DFT results

Compound	Symmetry	System	Functional	Remark	Average volume per atom [Å³/atom]	measured
La2Rh4FeAs3	P-4m2	-	PBEsol	-	17.7	-
fergusonite YNbO4	-	ε_biax = -1.5% in the (010) plane	CHGNet 0.3.0 (machine-learned potential)	-	12.6	unstrained YNbO4 (C2/c): volume 12.22 Å³/atom (diffraction)
CaYCu4	F-43m	-	MS-PBEl	-	17.1	-
CsAlTe2	C2/c	-	SevenNet-l3i5 (machine-learned potential)	-	44.1	-
InTaP2O8	C2/m	-	SevenNet-0 (machine-learned potential)	-	16.5	-
Au1 Si2	No. 61	-	r²SCAN	-	17.5	-
Ga1 Ge1 Mo3 Nb3	No. 146	-	HISS	-	15.7	-
Ti2NbSiGe5	C2	-	PBEsol	-	15.3	-
Nb1 Ni2 Zn3	No. 123	-	r²SCAN	-	13.0	-
MgHgS2	Pmc21	-	r²SCAN	-	24.3	-
Ga1 Rh1 V6	No. 200	ε_biax = -1.5% in the (110) plane	r²SCAN	-	13.2	-
Cd1 Ga1 Ge1 In1 N4	No. 82	-2% uniaxial strain parallel to [100]	PBEsol	-	13.1	-
Mg4Zn3CdSe8	C2	-	PBEsol	-	24.9	-
Ni2 Sc7 Te2	No. 44	-1.5% uniaxial strain parallel to [100]	SevenNet-l3i5 (machine-learned potential)	-	21.5	-
CsCrTe2	R3m	-	SCAN	-	32.5	-
Co3Ni	P-6m2	at 8 GPa	SevenNet-0 (machine-learned potential)	-	10.3	-
UNiGa5	P4/mmm	-	r²SCAN	not the ground state; doubtful	17.4	volume 17.32 Å³/atom (diffraction)
Ca2 Co2 Cu1	No. 71	-	HSE06	doubtful	21.2	-
TaMo2S3Se3	Cm	-	r²SCAN+rVV10	-	20.4	-
Kr	No. 229	P = 1.5 GPa	PBEsol+D3(BJ)	-	36.1	-
dry ice (CO2)	-	P = 2 GPa	HSE06+D3	-	13.0	CO2 (Pa-3) at ambient pressure: volume 14.82 Å³/atom (150 K, diffraction)
alpha-PbO	P4/nmm	+2% uniaxial strain along [100]	rVV10	-	20.8	unstrained PbO (P4/nmm): volume 19.64 Å³/atom (2 K, diffraction)
In2Tl2Al3Sb7	R3m	-	SevenNet-0 (machine-learned potential)	-	34.4	-
Ag3 Al2 Sr1	No. 191	-1.5% uniaxial strain parallel to [0001]	r²SCAN+rVV10	-	20.3	-
Ba2 Mn1 S6 U1	No. 225	+1.5% uniaxial strain parallel to [110]	PBEsol	-	23.9	-
Mg2GeO4	I4/mmm	at 16 GPa	r²SCAN	-	9.5	Mg2GeO4 (Fd-3m) at ambient pressure: volume 10.01 Å³/atom (diffraction)
Co5Ni3	I-4m2	-	EAM (force field)	-	11.1	-
Ba2 Ir1 O4	No. 139	ε_biax = +1% in the (001) plane	r²SCAN	-	15.6	-
Ca1 Hf3 O9 Pb2	No. 65	-	HSE06	-	13.8	-
Mg1 O3 V1	No. 63	ε_biax = -1% in the (010) plane	MACE-MPA-0 (machine-learned potential)	-	14.4	unstrained Mg1 O3 V1 (Cmmm): volume 13.88 Å³/atom (diffraction)
Au1 Cs1 Se2	No. 127	P = 0.5 GPa	HSE06	-	32.6	-
Fe1 Hf3	No. 63	-	MS0	-	18.6	-